DFT results

We ran rVV10 on SnCdTe2 (P4mm) and found that its volume per atom is 34.1 Å^3/atom.
We ran rev-vdW-DF2 on WSeTe (P-6m2) (-0.5% equibiaxial strain in (0001)) and found that its volume per atom is 22.7 Å^3/atom.
When NiTiGe half-Heusler is calculated with PBEsol, the volume per atom is 14.6 Å^3/atom.
When olivine-type Al2MgS4 (+1.5% equibiaxial strain in (010)) is calculated with PBEsol, the volume per atom is 19.3 Å^3/atom. In the lab, unstrained Al2MgS4 (Pnma) shows a volume of 19.10 Å³/atom (diffraction).
We ran PBE+D3(BJ) on WNbSe2Te2 (P3m1) (-2% equibiaxial strain in (0001)) and found that its volume per atom is 21.8 Å^3/atom.
When Sn3Ge8Si3 (Cm) (+0.75% uniaxial strain along [001]) is calculated with PBE, the volume per atom is 25.6 Å^3/atom.
We ran PBEsol on MnTaB4 (Pmmm) and found that its volume per atom is 8.4 Å^3/atom.
We ran PBEsol on kesterite SnZnCu2Se4 (I-4) (-2.25% equibiaxial strain in (001)) and found that its volume per atom is 22.3 Å^3/atom. Measurements on unstrained SnZnCu2Se4 (I-42m) find a volume of 22.93 Å³/atom (diffraction).
When Si2GeP4 (P21/m) is calculated with PBE, the volume per atom is 22.9 Å^3/atom.
When GaB5N4P2 (Cm) is calculated with GFN1-xTB (tight binding), the volume per atom is 12.6 Å^3/atom.
We ran PBEsol on 4H-Si (+2% equibiaxial strain in (11-20)) and found that its volume per atom is 20.7 Å^3/atom. As measured, unstrained Si (Fd-3m) has a volume of 20.02 Å³/atom (diffraction).
We ran PET-MAD-S 1.6+D3(BJ) (machine-learned potential) on Mo2Se3Te (P3m1) (uniaxial [0001] strain of -0.75%) and found that its volume per atom is 21.7 Å^3/atom.